First-principles data

With DFT (r2SCAN), we obtain for RhP3 [Im-3] a volume of 16.2 Å³/atom. Calculations on MoTeO6 [R-3] with r2SCAN+rVV10 (remark: without LO-TO splitting) yield a highest zone-center phonon frequency of 931 cm-1. With DFT (r2SCAN), we obtain for RhBe2 [Fd-3m] a formation energy of -0.49 eV/atom. With DFT (r2SCAN), we obtain for Sn3SeS2 [P2_1/c] an electronic permittivity of 11.87, a lowest optical vibration at Γ of 36 cm⁻¹ and a highest vibration at Γ, with the longitudinal shift of 283 cm⁻¹. With PBE, from the Fermi surface, we obtain for KZrS2 [P6_3/mmc] a mean plasma frequency of 1.78 eV. Calculations on Rb2PtH4 [I4/mmm] with hybrid DFT (HSE06) yield a theoretical least direct gap of 3.71 eV. With DFT (r2SCAN), we obtain for Ti4Tc [Cmcm] a volume of 16.4 Å³/atom. With DFT (r2SCAN), we obtain for Rb2SrTa2O7 [I4/mmm] a formation energy of -2.98 eV/atom. With DD-r2SCANH with spin-orbit coupling, we obtain for WTeO6 [P312] a theoretical band gap of 3.89 eV. Calculations on fluorite-type LuH2 [Fm-3m] with DFT (r2SCAN) yield a phonon-limited resistivity at 300 K of 13.6 μΩ cm. As measured, LuH2 (Fm-3m) has a resistivity of 9.3 μΩ cm (cubic fluorite, 295 K, four-probe resistivity). Calculations on SrCdBi2 [I4/mmm] with r2SCAN+rVV10 yield a density of 8.28 g/cm³, an energy above competing phases of -17 meV/atom, a cohesive energy of 2.69 eV/atom and a states at Fermi level of 0.19 per eV per atom. Measurements on it find a density of 8.35 g/cm³ (SrZnBi2 type, single crystal, X-ray density, X-ray diffraction). Calculations on (NO2)BF4 [P1] with optB86b-vdW yield a formation energy of -1.81 eV/atom. With DFT (r2SCAN), we obtain for RbHgGeF6 [P-1] an electronic permittivity by r2SCAN of 2.04. With r2SCAN+rVV10, we obtain for ThCo2Si2 [I4/mmm] a share of sunlight that a flat surface absorbs of 51 %, a plasmonic quality −ε1/ε2 at 633 nm of 0.00 and a reflectance at 633 nm of 41 %. Calculations on BaGaSi [P-6m2] with r2SCAN+rVV10, from the Fermi surface yield a mean plasma frequency of 3.52 eV. With hybrid DFT (HSE06), we obtain for AcCd3N3 [P6_3/mmc] a volume of 17.2 Å³/atom.